Computed values

## monoclinic In2AlP2As (#8), pressure: 2 GPa
DFT-HSE06 results
volume: 24.0 Å^3/atom

## tetragonal Be4SeTe3 (#115)
DFT-HSE06 results
electron band mass: 0.35 m₀

## Al5N2P3 (R3m), -2.4% uniaxial strain along [11-20], other dimensions held
DFT-r2SCAN results
minimum optical phonon frequency ω_min at the Γ point (imaginary modes negative): 77.14 cm-1

## tetragonal MgZn4SSe4 (#119), uniaxially strained by +1% along [001]
DFT-PBEsol results
remark: without LO-TO splitting
highest optical phonon frequency at Γ: 342 cm-1

## tetragonal HfZrSi (#129)
N12 results
compression modulus: 144 GPa

## monoclinic CdZn4Al2 (#12)
DFT-HSE06 results
remark: doubtful
electronic density of states near the Fermi level (within about 0.2 eV): 0.290 states/eV per atom

## Hf3SnO8 (Immm)
TM results
volume: 12.5 Å^3/atom

## wurtzite ZnS (#186)
DFT-r2SCAN results
κ_l,avg (300 K): 38.58 W/(m·K)
κ_L (⊥ c, 300 K): 38.11 W/(m·K)
κ_L along the c axis at room temperature: 39.52 W/(m·K)
directionally averaged lattice thermal conductivity at room temperature without isotope scattering: 42.69 W/(m·K)
measured: ZnS (F-43m): thermal conductivity = 27 W/(m K) (300 K); ZnS (phase not stated): thermal conductivity = 27 W/(m K) (polycrystal, CVD, multispectral grade); ZnS (wurtzite, P63mc): thermal conductivity = 27 W/(m K) (in the basal plane)

## β-Sn (I41/amd)
LDA+SOC results
remark: without LO-TO splitting
highest optical phonon frequency at Γ: 135 cm-1
measured: highest zone-centre phonon = 125.1 cm⁻¹ (beta-Sn, body-centred tetragonal, 300 K, Raman scattering)

## tetragonal GaBP2 (#115), pressure: 4 GPa
DFT-HSE06 results
computed bandgap energy: 1.02 eV

## triclinic Al2SnSi3O11 (#1)
DFT-PBEsol results
computed bandgap energy: 2.54 eV

## monoclinic Hg6Se5S (#5)
MACE-MPA-0+D3(BJ) (machine-learned potential) results
compression modulus: 30 GPa

## cubic YNbAl4 (#216)
DFT-PBEsol results
shear modulus (VRH average): 80.55 GPa
aggregate Young's modulus Y (VRH): 194.9 GPa
C11: 226.0 GPa
C12: 54.85 GPa
C44: 77.38 GPa
Poisson's ratio (Voigt–Reuss–Hill average): 0.210

## orthorhombic TaW3 (#71), (001)-plane biaxial strain: +1%
EAM (force field) results
remark: without LO-TO splitting
highest optical phonon frequency at Γ: 218 cm-1

## trigonal K2PbCl6 (#164)
HISS+SOC results
computed smallest valence-to-conduction band gap at the same k-point: 3.264 eV
C11: 24.72 GPa
C12: 8.72 GPa
C13: 0.16 GPa
C33: 5.22 GPa
C44: -2.94 GPa

## Sc3InN4 (I4/mmm), at 4.5 GPa
r2SCAN+rVV10 results
computed bandgap energy: 0.94 eV

## tetragonal Cs4H3F (#139)
DFT-PBEsol results
electron band mass: 0.52 m₀

## rhombohedral In2Sb2S3Se3 (#160)
r2SCAN+D3(BJ) results
electron band mass: 0.27 m₀

## rhombohedral GaCoF6 (#148)
DFT-PBEsol results
volume: 11.9 Å^3/atom

## MgZn3W4O16 (P2)
DFT-PBEsol results
static k value: 17.7

## rhombohedral NaLi2BiI6 (#146)
DFT-PBEsol results
volume: 34.4 Å^3/atom

## monoclinic PtPdTl (#12)
PBEsol+DMFT results
long-time d-shell moment in the paramagnet (maximum over sites): 0.004 μB
max. instantaneous d moment: 0.696 μB
quasiparticle mass enhancement factor m*/m_b: 1.016

## rhombohedral BiFeO3 (#167)
PBEsol+SOC results
total magnetic moment per atom: 0.76 Bohr magnetons per atom
measured: BiFeO3 (perovskite): saturation moment per atom = 0.01 μB (in a saturating field, 5 K, weak ferromagnetism of canted antiferromagnet, epitaxial film, SQUID magnetometry)

## trigonal Pb3Sn3S4Se2 (#156), +2% strain along the [0001] axis, no transverse cell relaxation
DFT-r2SCAN results
minimum optical phonon frequency ω_min at the Γ point (imaginary modes negative): 20.88 cm-1